First-principles data

CuPbSr in I41md was studied in AM05, where its mean atomic volume equals 27.3 Å3/atom.
high-pressure clinoenstatite (magnesium metasilicate) (at a pressure of 2 GPa) was studied in HSE06, where its mean atomic volume equals 10.0 Å3/atom. In the lab, MgSiO3 (Pbca) at ambient pressure shows a volume of 10.41 Å³/atom (diffraction).
Within MACE-MPA-0 (machine-learned potential), Pd2InAl in P4/mmm is found to have a mean atomic volume of 16.2 Å3/atom.
Within HSE06, CaSe8Sr3 in P2 is found to have a mean atomic volume of 28.6 Å3/atom.